Calculated properties

Task: estimate the PBEsol result for Mg₂Sb (space group Fm3̄m, No. 225) (at the lattice parameters of Mg₂Pb).
Answer: density of states N(E) averaged over approximately E_F ± 0.2 eV 0.659 states/eV per atom and average electron speed at the Fermi level 7.794 10⁵ m/s

Task: estimate the PBE result for Sn₂Cu₂Au₃Ag (space group Pm, No. 6).
Answer: average volume per atom 19 Å³/atom

Task: estimate the r2SCAN result for NbCd (space group Pmma).
Answer: distance from Cd to its farthest first-shell neighbor 3.161 angstrom

Q: What does PBE+D3 give for Al₃GaIn₂N₆ (space group Cm, No. 8)?
A: The m_e* is 0.19 m0.

Task: estimate the PET-OMat-S (machine-learned potential) result for Mg₂SbBr (space group P6̄m2, No. 187).
Answer: bulk modulus 33 GPa

Q: What does PET-OMat-S (machine-learned potential) give for Fe₃InO₆ (space group R3, No. 146)?
A: The second-order elastic constant C44 is 65.71 GPa, the Voigt-Reuss-Hill Poisson ratio ν_VRH is 0.321, the polycrystalline longitudinal elastic wave velocity v_l is 6.884 km s⁻¹, the transverse sound velocity v_t of the polycrystalline aggregate is 3.533 km s⁻¹ and the Debye temperature Θ_D from the average sound velocity is 526.4 K.

Q: What does LDA give for monoclinic zirconia?
A: The average volume per atom is 11 Å³/atom.
Measurements on ZrO2 (P21/c) find a volume of 11.70 Å³/atom (diffraction).

Q: What does PBEsol give for WC-type molybdenum mononitride (uniaxial [11̄00] strain of +2%)?
A: The lowest ω_opt(Γ) (< 0 if imaginary) is 487.0 cm⁻¹.

Q: What does PBEsol give for AgCsO (space group I4/mmm, No. 139) (initial space group I4/m)?
A: The static k value is 8.

Task: estimate the RPBE result for anatase titanium dioxide (space group I4₁/amd, No. 141) (biaxially strained by -2% in the (110) plane).
Answer: calculated band gap E_g 2.0 eV
Measurements on unstrained TiO2 (anatase, I41/amd) find a band gap of 3.3 eV (298 K, stated as direct).

Q: What does r2SCAN give for AgZn (space group Pm-3m) (on the lattice of MnZn)?
A: The calculated band gap E_g is 0.0 eV.
As measured, unstrained AgZn (phase not stated) has a band gap of 0 eV (metallic, no gap).

Task: estimate the RPBE result for PbTaGe2 (space group Pmm2) (remark: doubtful).
Answer: density of states N(E) averaged over approximately E_F ± 0.2 eV 0.412 states/eV per atom

Q: What does AM05 give for rock-salt YSb (space group Fm-3m)?
A: The density of states N(E) averaged over approximately E_F ± 0.2 eV is 0.149 states/eV per atom.

Task: estimate the EAM (force field) result for L12 Co₃Ta (biaxially strained by -3% in the (111) plane).
Answer: E_strain 31.61 meV/atom and half-trace of the in-plane stress tensor (compression negative) -14.54 GPa

Q: What does LDA give for hexagonal graphite (carbon) (biaxially strained by +0.5% in the (0001) plane) (remark: without LO-TO splitting)?
A: The ω_max(Γ) is 1582 cm⁻¹.
Measurements on unstrained C (graphite, P63/mmc) find a highest zone-centre phonon of 1588 cm⁻¹ (E2u intralayer mode, IR active, infrared reflectance).

Q: What does LDA give for AlGaNP (space group P3m1, No. 156) (biaxially strained by -1% in the (101̄0) plane)?
A: The E_strain is 2.080 meV/atom and the half-trace of the in-plane stress tensor (compression negative) is -2.062 GPa.